DFT results

We ran HSE06+D3 on rhombohedral lanthanum tribromide (LaBr₃) [#148] and found that its calculated band gap is 5.34 eV. Measurements on LaBr3 (P63/m) find a band gap of 5.9 eV.

When monoclinic HfSi₃S₈ [#12] is calculated with DFT (r2SCAN), the V/N is 18.2 Å^3/atom.

When triclinic C₁₀H₁₆N₂O₂ [#2] (at 1 GPa) is calculated with HSE06+D3, the V/N is 7.6 Å^3/atom. Experimentally, C10H16N2O2 (P-1) at ambient pressure has a volume of 8.25 Å³/atom (150 K, diffraction).

When monoclinic NbBi₂RbSe₆ [#12] is calculated with SevenNet-l3i5 (machine-learned potential) (remark: without LO-TO splitting), the ω_max(Γ) is 304 cm⁻¹.

We ran hybrid DFT (HSE06) on trigonal Fe₃ScSr₂O₉ [#164] (on the lattice of Sr2LaFe3O9) and found that its calculated band gap is 0.00 eV.

When orthorhombic Au₂Cs₄PAs [#38] is calculated with DFT (r2SCAN), the aggregate shear-wave velocity V_S is 1.014 km s⁻¹ and the Debye temperature (elastic) is 102.6 K.

We ran hybrid DFT (HSE06) on triclinic BiIn₄As₂ [#1] and found that its calculated band gap is 0.00 eV.

We ran r²SCAN+D4 on C8H12S4 [P-1] (at 1.5 GPa) and found that its reciprocal of the direction-averaged inverse hole effective mass is 2.021 mₑ.

When KHBr2 [R-3m] is calculated with HISS, the calculated min. direct gap is 6.057 eV, the reciprocal of the direction-averaged inverse hole effective mass is 1.395 mₑ, the Voigt–Reuss–Hill shear modulus is 1.81 GPa, the Hill Young's modulus E_H is 5.11 GPa, the elastic tensor component C11 is 11.14 GPa and the elastic tensor component C12 is 7.35 GPa.

When mawsonite (SnFe₂Cu₆S₈) is calculated with BEEF-vdW (remark: not the ground state), the electronic DOS in a window of about ±0.4 eV centered on the Fermi energy is 0.463 states/eV per atom, the spin polarisation of the electronic states near the Fermi level is 27.45 % and the maximum local spin moment is 2.886 Bohr magnetons.

When trigonal GaIn₅P₃Sb₃ [#156] is calculated with DFT (r2SCAN), the E_form is -0.26 eV atom⁻¹.

When monoclinic Pb₂SbTe₂Se [#6] is calculated with hybrid DFT (HSE06), the electronic DOS in a window of about ±0.4 eV centered on the Fermi energy is 0.210 states/eV per atom.

When NbIr3Al2 [P4/mmm] is calculated with DFT-PBEsol, the electronic DOS in a window of about ±0.2 eV centered on the Fermi energy is 0.284 states/eV per atom, the Voigt–Reuss–Hill shear modulus is 141.7 GPa, the Hill Young's modulus E_H is 360.0 GPa, the elastic tensor component C11 is 457.9 GPa, the elastic tensor component C12 is 139.0 GPa and the elastic tensor component C13 is 188.2 GPa.

When monoclinic Ag₂Mn₃Ru [#6] is calculated with DFT-PBEsol, the E_form is 0.39 eV atom⁻¹.

We ran WC on monoclinic Ag₂P₂Se₇ [#12] (remark: doubtful: it includes the strain energy of another functional's geometry) and found that its E_form is 0.20 eV atom⁻¹.

We ran RPA@r²SCAN on cubic ZnCa₂Si [#225] (remark: doubtful: it includes the strain energy of another functional's geometry) and found that its E_form is -0.31 eV atom⁻¹.

When tetragonal AlZn₇Na₂ [#115] is calculated with SevenNet-0 (machine-learned potential), the bulk modulus is 42 GPa.

When tetragonal AgPdK₅O₂ [#123] is calculated with hybrid DFT (HSE06), the lattice constant a is 5.351 Å, the length of lattice vector c is 9.292 Å, the theoretical density is 2.757 g/cc, the mean nearest-neighbor separation is 2.586 Å, the distance from oxygen to the closest atom in its first coordination shell is 2.063 Å and the d_max from O to its first coordination shell is 2.063 Å.

We ran HISS on trigonal Cu₂UP₂ [#164] and found that its calculated band gap is 0.00 eV.

When orthorhombic NiCoB₂ [#38] is calculated with DFT-PBEsol, the lattice constant a is 2.976 Å, the length of lattice vector b is 2.871 Å, the length of lattice vector c is 7.216 Å, the theoretical density is 7.502 g/cc and the mean nearest-neighbor separation is 1.932 Å.

When ramsdellite-type titanium(IV) oxide (-1.5% uniaxial strain along [010]) is calculated with hybrid DFT (HSE06), the V/N is 11.3 Å^3/atom. In experiments on unstrained TiO2 (Pnma), the volume is 11.43 Å³/atom (diffraction).

We ran PET-OMat-S (machine-learned potential) on orthorhombic SnMg₄Te₅ [#44] and found that its E_form is -0.70 eV atom⁻¹.

We ran DFT-PBEsol on cubic ordered Hf₀.₅Ti₀.₅F₃ [#225] and found that its V/N is 16.9 Å^3/atom.

When cubic lutetium(III) fluoride (LuF₃) [#221] (+1.2% uniaxial strain along [001]) is calculated with MACE-MPA-0 (machine-learned potential), the elastic strain energy is 1.679 meV/atom and the axial stress under uniaxial loading (tensile positive) is 2.301 GPa.